First-principles data

Sb2STe2 (space group R3m), sheet, 2 layers
functional: HSE06@PBE
remark: doubtful
ionization potential: 5.79 eV

Al3NPSb (space group Cm, monoclinic)
functional: MACE-MPA-0 (machine-learned potential)
remark: doubtful: it relaxed to a cell whose proportions differ from the given one's by over 8%
volume: 18.7 A^3/atom

ZrHf3O8 (zirconium hafnium oxide) (space group P2/m, monoclinic), Cl(O) (site 3 of 4), 1 in 16
functional: r2SCAN meta-GGA
remark: doubtful
cell spin magnetic moment: 0.500 μ_B
maximum local spin moment: 0.089 μ_B

rutile-type SiO2
functional: BKS (force field)
volume: 7.6 A^3/atom
measured: volume 7.75 Å³/atom (diffraction)

Al3GaPN3 (space group P63mc, hexagonal)
functional: DFT (PBEsol)
calculated band gap: 1.04 eV

rock-salt HfC (space group Fm-3m), (001) surface, 9.2 Å film
functional: DFT (PBEsol)
surface energy σ: 2.00 J/m2
measured: HfC (phase not stated): mean surface energy 1.825 J/m² (1773 K, multiphase equilibrium)

GaAlPSb (space group R3m)
functional: PET-OMat-S (machine-learned potential)
remark: without LO-TO splitting
top zone-centre optical mode: 407 1/cm

Bi2Br3I3 (space group Cm, monoclinic), 2D slab, 1 layer
functional: DFT (PBE)
calculated band gap: 2.68 eV